Calculated properties

Crystal, Space group, Case, expt., Method, Remark, Result
monoclinic ordered Cs0.5K0.5GeBr3, Pm, -2% strain applied along the [100] axis, -, r2SCAN+D3(BJ), doubtful, hole conductivity effective mass (directional harmonic mean) 2.266 m_e
orthorhombic ordered Hf0.5Zr0.5GeO4, Amm2, same cell size and shape as HfZrTi2O8, -, PBEsol, -, hole conductivity effective mass (directional harmonic mean) 2.067 m_e
monoclinic Si2GeN4, P21/m, -, -, PBEsol, -, hole conductivity effective mass (directional harmonic mean) 1.114 m_e
tetragonal ordered Ba0.5Sr0.5ZrO3, P4/mmm, (001) plane strained biaxially by -3%, -, LDA, doubtful, hole conductivity effective mass (directional harmonic mean) 1.171 m_e
CdInGaSe4, I-4, -1.5% biaxial strain in the (110) plane, -, PBEsol, -, hole conductivity effective mass (directional harmonic mean) 0.224 m_e; strain energy 2.933 meV per atom; avg. in-plane stress (+ = tension) -1.189 GPa
cubic perovskite BaTiO3, -, +0.5% strain applied along the [110] axis, -, vdW-DF-cx, doubtful, hole conductivity effective mass (directional harmonic mean) 1.113 m_e
monoclinic ordered GaP0.625As0.375, Pm, -, -, PBE+D3(BJ), -, hole conductivity effective mass (directional harmonic mean) 0.183 m_e
Ge7SSe3Te3, Cm, -, -, vdW-DF-cx, doubtful, hole conductivity effective mass (directional harmonic mean) 0.188 m_e
defect chalcopyrite HgIn2Se4, -, -, -, PBE, -, hole conductivity effective mass (directional harmonic mean) 0.217 m_e
rock-salt CaS, Fm-3m, -, -, PBEsol, -, hole conductivity effective mass (directional harmonic mean) 0.486 m_e
monoclinic ordered In0.5Ga1.5O3, Cm, -, -, PBEsol+D3(BJ), -, hole conductivity effective mass (directional harmonic mean) 2.598 m_e
CaMg2Bi2, P-3m1, +1.5% uniaxial strain along [0001], "unstrained CaMg2Bi2 (P-3m1): hole mass = 0.46 m_e (single crystal, density-of-states mass from room-temperature Seebeck and Hall data)", LDA (VWN), -, hole conductivity effective mass (directional harmonic mean) 0.088 m_e